| compound | symmetry | case | functional | calculated minimum direct energy gap [eV] | experiment |
|---|---|---|---|---|---|
| cesium lead bromide | I4/mcm, tetragonal | - | WC | 1.585 | - |
| low cristobalite (silica) | - | -1.5% biaxial strain in the (001) plane | HSE03 | 7.184 | unstrained SiO2 (P42/mnm): optical gap = 8.75 eV (single crystal, 290 K, optical absorption threshold) |